Computed values

rock-salt CaTe (Fm-3m), -2% uniaxial strain along [001] by DFT-r2SCAN → volume 32.1 Å³/atom [measured: unstrained CaTe (Fm-3m): volume 31.93 Å³/atom (diffraction)]